Calculated properties

PET-OMat-S (machine-learned potential) gives Li2IrOsO6 (R-3, rhombohedral) a volume of 10 Å³/atom. DFT-PBEsol predicts that Ti3Fe5 (Im-3m) (-2% biaxial strain in the (001) plane) has a net moment of 0.5 μB/atom. MACE-MPA-0 (machine-learned potential) predicts that InSc2BN4 (Cm, monoclinic) has an energy of formation of -0.8 eV/atom. HSE06@PBE gives antifluorite Mg2Ge (Fm-3m, cubic) (pressurized to 1.5 GPa) a computed band gap of 0.5 eV. Experiment gives Mg2Ge (antifluorite, Fm-3m) at ambient pressure a band gap of 0.54 eV (298 K, indirect). PBE0@PBE predicts that a sheet of AuHO2 (-1.5% uniaxial strain along a shortest lattice vector) has a computed band gap of 3.9 eV. DFT-r2SCAN predicts that HfCr2 (Fd-3m) has a density of states at the Fermi level of 0.541 states/eV per atom. DFT-PBEsol predicts that CrBO3 (R-3c, rhombohedral) has an energy of formation of -2.2 eV/atom. DFT-PBEsol predicts that Sn2Si3Ge5 (I-4m2) has a lattice constant a of 4.070 Å, a lattice constant c of 28.85 Å, a density of 4.758 g/cm³, a mean distance to the nearest neighbour of 2.462 Å, a shortest distance from Si to its first shell of neighbours of 2.427 Å and a longest distance from Si to its first shell of neighbours of 2.438 Å. DFT-PBEsol gives TaV2MoO6 (R3) a net moment of 0.3 μB/atom. DFT-PBE gives Ta7NbC8 (C2/m, monoclinic) a volume of 11 Å³/atom. MACE-MPA-0 (machine-learned potential) gives LuZrNO2 (Pmma, orthorhombic) an energy of formation of -2.4 eV/atom. PBE+D3 predicts that LiInS2 (Pna21) has a computed smallest direct gap of 2.369 eV. Experimentally, it has a band gap of 3.57 eV (orthorhombic wurtzite-type (beta-NaFeO2 type), single crystal, 300 K, optical absorption edge).